Calculated properties

Crystal	Symmetry	Case	Functional	Remark	Result	experiment
GaInNSb	P3m1	at 0.5 GPa	rVV10	-	density of states within about 0.4 eV of the Fermi energy 0.285 states/eV per atom	-
Ba$_{4}$BiSb	No. 63	-	DFT (PBEsol)	-	density of states within about 0.4 eV of the Fermi energy 0.553 states/eV per atom; configurational energy (I4mm ordering taken as zero) 0.572 meV per atom	-
Ti2Pt2SSe7	P3m1	+3.6% shear strain between [1-100] and [11-20]	PW91	-	density of states within about 0.4 eV of the Fermi energy 0.298 states/eV per atom	-
Br$_{6}$Cs$_{2}$GeHg	No. 123	biaxial ε$_{∥}$ = -2%, (001) plane	DFT-LDA	-	density of states within about 0.4 eV of the Fermi energy 0.074 states/eV per atom	-
CuNi4FeS8	F-43m	-	r2SCAN meta-GGA	-	density of states within about 0.4 eV of the Fermi energy 0.536 states/eV per atom	-
Nb$_{5}$P$_{6}$Ta	No. 44	-	DFT-LDA	-	density of states within about 0.4 eV of the Fermi energy 0.268 states/eV per atom	-
MoTe$_{2}$	No. 11	-	LAK	-	density of states within about 0.4 eV of the Fermi energy 0.264 states/eV per atom	-
ZrNbN2	Imma	+0.5% uniaxial strain along [100]	DFT (PBEsol)	-	density of states within about 0.4 eV of the Fermi energy 0.384 states/eV per atom; E$_{strained}$ − E$_{unstrained}$ 0.292 meV per atom; longitudinal stress in uniaxial tension (+) or compression (−) 1.796 GPa	-
O$_{2}$Se$_{2}$TaV	No. 65	-	DFT (PBEsol)	doubtful: the average over energy may be far from the value at the Fermi level itself, and can even change the other way	density of states within about 0.4 eV of the Fermi energy 0.525 states/eV per atom	-
As$_{5}$NiOs$_{3}$Sb$_{3}$	No. 6	-	DFT (PBEsol)	doubtful: the average over energy may be far from the value at the Fermi level itself, and can even change the other way	density of states within about 0.4 eV of the Fermi energy 0.279 states/eV per atom	-
Bi$_{2}$CsLaO$_{7}$	No. 123	-	DFT (PBEsol)	doubtful	density of states within about 0.4 eV of the Fermi energy 0.145 states/eV per atom	-
Au$_{2}$In$_{3}$PdSn$_{6}$	No. 8	biaxial ε$_{∥}$ = -1.5%, (100) plane	DFT (PBEsol)	-	density of states within about 0.4 eV of the Fermi energy 0.428 states/eV per atom; E$_{strained}$ − E$_{unstrained}$ 2.043 meV per atom; average in-plane normal stress (+ tensile, − compressive) -0.919 GPa	-
Co$_{2}$NiSe$_{4}$	No. 227	biaxial ε$_{∥}$ = -3%, (001) plane	DFT (PBE)	-	density of states within about 0.4 eV of the Fermi energy 0.511 states/eV per atom	-
CsMnP	No. 129	spin polarisation off	MS2	-	density of states within about 0.4 eV of the Fermi energy 1.153 states/eV per atom	-
spinel Co$_{2}$O$_{4}$Si	-	biaxial ε$_{∥}$ = +0.5%, (001) plane	DFT (PBE)	-	density of states within about 0.4 eV of the Fermi energy 0.599 states/eV per atom; near-E$_{F}$ spin polarization -98.04 %; highest spin magnetic moment among all atomic sites 2.594 Bohr magnetons; E$_{strained}$ − E$_{unstrained}$ 0.408 meV per atom; average in-plane normal stress (+ tensile, − compressive) 1.523 GPa	unstrained Co2O4Si (olivine, Pnma): ordered moment 3.37 μB (single crystal, for Co, 2.5 K, Co2 site (x,1/4,z), total moment, single-crystal neutron diffraction)
ordered PtGe$_{0.25}$Si$_{0.75}$	No. 8	shear strain of +2.25% between the [100] and [001] directions	DFT (PBEsol)	-	density of states within about 0.4 eV of the Fermi energy 0.248 states/eV per atom; E$_{strained}$ − E$_{unstrained}$ 2.354 meV per atom; σ$_{shear}$ 2.184 GPa	-
Cu$_{5}$In$_{3}$O$_{4}$	No. 12	-	DFT (PBEsol)	-	density of states within about 0.4 eV of the Fermi energy 0.234 states/eV per atom	-
Mo4InSe8	F-43m	-	DFT (PBE)	doubtful	density of states within about 0.4 eV of the Fermi energy 0.379 states/eV per atom; near-E$_{F}$ spin polarization -25.02 %	-
MoS$_{8}$SnTi$_{2}$	No. 12	-	PBE+SOC	-	density of states within about 0.4 eV of the Fermi energy 0.407 states/eV per atom	-
ReS8TaW2	P2/m	-	DFT-LDA	-	density of states within about 0.4 eV of the Fermi energy 0.515 states/eV per atom	-
Mo$_{2}$N$_{3}$W	No. 187	biaxial ε$_{∥}$ = -2%, (11-20) plane	DFT-LDA	-	density of states within about 0.4 eV of the Fermi energy 0.449 states/eV per atom	-
B$_{4}$CoIr$_{10}$Mg$_{4}$Ni	No. 83	biaxial ε$_{∥}$ = -2.4%, (001) plane	r2SCAN meta-GGA	-	density of states within about 0.4 eV of the Fermi energy 0.411 states/eV per atom; near-E$_{F}$ spin polarization -14.54 %; highest spin magnetic moment among all atomic sites 2.239 Bohr magnetons	-
ordered Hf$_{0.875}$Zr$_{0.125}$C	No. 12	-	DFT (PBE)	-	density of states within about 0.4 eV of the Fermi energy 0.143 states/eV per atom	-
Al$_{3}$Mo$_{5}$	No. 140	-	r2SCAN meta-GGA	-	density of states within about 0.4 eV of the Fermi energy 0.557 states/eV per atom	-
TiVO4	P-421m	-	DFT-LDA	-	density of states within about 0.4 eV of the Fermi energy 0.430 states/eV per atom; near-E$_{F}$ spin polarization 63.91 %; highest spin magnetic moment among all atomic sites 0.880 Bohr magnetons	-
O$_{4}$RuTi	No. 31	ε_[001] = -2.25%, uniaxial	DFT (PBE)	doubtful	density of states within about 0.4 eV of the Fermi energy 0.430 states/eV per atom; near-E$_{F}$ spin polarization -11.78 %	-
AuGaTe$_{2}$	No. 123	P4/mmm ordering, 50% unlike pairs	DFT (PBEsol)	-	density of states within about 0.4 eV of the Fermi energy 0.432 states/eV per atom	-
ordered WSnS$_{3.5}$Se$_{0.5}$	No. 8	-	rev-vdW-DF2	-	density of states within about 0.4 eV of the Fermi energy 0.350 states/eV per atom	-
Mn$_{3}$NSn	No. 166	under 4 GPa pressure	DFT-LDA	-	density of states within about 0.4 eV of the Fermi energy 0.930 states/eV per atom; highest spin magnetic moment among all atomic sites 1.809 Bohr magnetons	Mn3NSn (Pm-3m) at ambient pressure: ordered moment 2.5 μB (powder, for Mn, 250 K, neutron diffraction)
Pt10Zn3Sn3	Amm2	+2.4% biaxial strain in the (100) plane, other dimensions held	DFT (PBEsol)	doubtful: the average over energy may be far from the value at the Fermi level itself, and can even change the other way	density of states within about 0.4 eV of the Fermi energy 0.326 states/eV per atom	-
Nb2WMoSe8	Pmm2	-2.25% uniaxial strain along [001], other dimensions held	GFN1-xTB (tight binding)	-	density of states within about 0.4 eV of the Fermi energy 0.572 states/eV per atom; E$_{strained}$ − E$_{unstrained}$ 3.791 meV per atom; longitudinal stress in uniaxial tension (+) or compression (−) -2.758 GPa	-
Ag$_{4}$Rh	No. 2	lattice fixed to that of CoAg$_{4}$	DFT-LDA	-	density of states within about 0.4 eV of the Fermi energy 0.538 states/eV per atom	-